Computed values

ZrSc2MgN4 in I-42m, No. 121 by r2SCAN → average volume per atom 14 A^3/atom
PbSi7 in Cmm2, No. 35 by LDA → average volume per atom 23 A^3/atom
AlPdRuMn in F-43m, No. 216 by HSE06 (remark: not the ground state) → average volume per atom 14 A^3/atom
Sn2Ge4SeTe5 in P3m1 by PBEsol → average volume per atom 27 A^3/atom
SnTi2Sr3O9 in P-3m1, No. 164, uniaxial strain ε = -2.4% along [11-20] by r²SCAN+rVV10 → average volume per atom 12 A^3/atom
HfV3S6 in R-3 by HSE03 → average volume per atom 19 A^3/atom
In in I4/mmm, No. 139, uniaxial strain ε = +0.8% along [110] by PBEsol → average volume per atom 26 A^3/atom [measured: unstrained In (I4/mmm): volume 26.14 Å³/atom (diffraction)]
RuZr2Si2 in Immm, No. 71, uniaxial strain ε = +0.5% along [001] by r2SCAN → average volume per atom 17 A^3/atom
ZnRb2GeSe4 in I-42m, No. 121 by optB86b-vdW → average volume per atom 28 A^3/atom
Ga3Al2P2Sb3 in R3m by r2SCAN → average volume per atom 25 A^3/atom
TiSn2 in Fddd by AM05 → average volume per atom 21 A^3/atom
Sc3YC2Se2 in P3m1, No. 156 by PBEsol → average volume per atom 17 A^3/atom
As2SSe2 in R-3m, No. 166 by r²SCAN+D3(BJ) → average volume per atom 22 A^3/atom
chalcostibite CuSbS2 in Pnma, -1.6% uniaxial strain along [010] by HSE06 → average volume per atom 21 A^3/atom [measured: unstrained CuSbS2 (Pnma): volume 20.69 Å³/atom (diffraction)]
Ge4SF6 in R3, No. 146, at 4.5 GPa by HSE06+D3(BJ) → average volume per atom 15 A^3/atom
Ba2WAlO6 in Fm-3m by LDA → average volume per atom 12 A^3/atom